{"compound": "orthorhombic Cs₂Sn₂Cl₅I", "space_group": "Amm2", "system": "Se dopant on a Cl site (Se(Cl)) (site 1 of 3), 1/20 substitution", "method": "DFT (r2SCAN)", "cell parameter a [Å]": 5.584, "b-axis lattice constant [Å]": 11.70, "lattice constant c [Å]": 11.36, "avg. dopant–NN distance (2 neighbors) [Å]": 2.685, "volume change per atom [%]": -2.014}
{"compound": "double perovskite Ba₂CdTeO₆", "method": "DFT (r2SCAN)", "cell parameter a [Å]": 8.371}
{"compound": "monoclinic Ti₃SnO₈", "space_group": "P2", "system": "P dopant on an O site (P(O)) (site 2 of 4), 1/16 substitution", "method": "DFT (r2SCAN)", "cell parameter a [Å]": 4.567, "b-axis lattice constant [Å]": 5.816, "lattice constant c [Å]": 5.123, "avg. dopant–NN distance (3 neighbors) [Å]": 2.161, "volume change per atom [%]": 6.212}
{"compound": "orthorhombic Sc₄Se₃S", "space_group": "Cmmm", "system": "Cl dopant on a Se site (Cl(Se)) (site 2 of 2), 1/12 substitution", "method": "DFT (r2SCAN)", "cell parameter a [Å]": 7.666, "b-axis lattice constant [Å]": 10.80, "lattice constant c [Å]": 3.800, "avg. dopant–NN distance (6 neighbors) [Å]": 2.787, "volume change per atom [%]": -0.292}
{"compound": "trigonal niobium(II) sulfide", "space_group": "P3m1", "system": "Cu dopant on a Nb site (Cu(Nb)), 1/18 substitution", "method": "DFT (r2SCAN)", "cell parameter a [Å]": 3.299, "lattice constant c [Å]": 3.318, "avg. dopant–NN distance (6 neighbors) [Å]": 2.532, "volume change per atom [%]": 0.070}
{"compound": "SnGe2SiSe8", "space_group": "P-4", "system": "As substituting for Se (next to 1 Ge and 1 Si), 1 in 16", "method": "DFT (r2SCAN)", "cell parameter a [Å]": 5.906, "lattice constant c [Å]": 9.843, "avg. dopant–NN distance (2 neighbors) [Å]": 2.406, "volume change per atom [%]": -0.909}
{"compound": "La26As13Te12Br", "space_group": "R3", "method": "DFT (r2SCAN)", "cell parameter a [Å]": 15.76, "lattice constant c [Å]": 23.29}
{"compound": "orthorhombic MgInBr₃", "space_group": "Pnma", "method": "DFT (r2SCAN)", "cell parameter a [Å]": 9.603, "b-axis lattice constant [Å]": 3.949, "lattice constant c [Å]": 15.47, "ρ [g/cm³]": 4.289, "average nearest-neighbor distance [Å]": 2.747, "separation of the closest pair of atoms [Å]": 2.611, "measured": "a = 9.44, b = 3.954, c = 15.374 Å (diffraction, on the paper's own axes)"}
{"compound": "cubic HfPdAgIn", "space_group": "F4̄3m", "method": "DFT (r2SCAN)", "cell parameter a [Å]": 6.626}
{"compound": "triclinic Au₂Cu₁₃", "space_group": "P1̄", "system": "Ag dopant on an Au site (Ag(Au)), 1/4 substitution", "method": "DFT (r2SCAN)", "cell parameter a [Å]": 5.763, "b-axis lattice constant [Å]": 5.820, "lattice constant c [Å]": 6.367, "avg. dopant–NN distance (12 neighbors) [Å]": 2.638, "volume change per atom [%]": -0.184}
{"compound": "orthorhombic MnFe₂", "space_group": "Fmmm", "method": "DFT-PBEsol", "cell parameter a [Å]": 2.760, "b-axis lattice constant [Å]": 3.914, "lattice constant c [Å]": 11.90, "ρ [g/cm³]": 8.610, "average nearest-neighbor distance [Å]": 2.394, "separation of the closest pair of atoms [Å]": 2.394}
{"compound": "tetragonal Zr₂PtPdCu₂In₂", "space_group": "P4̄m2", "system": "Ni dopant on a Cu site (Ni(Cu)) (site 1 of 2), 1/8 substitution", "method": "DFT (r2SCAN)", "cell parameter a [Å]": 4.595, "lattice constant c [Å]": 6.494, "avg. dopant–NN distance (8 neighbors) [Å]": 2.790, "volume change per atom [%]": -0.264}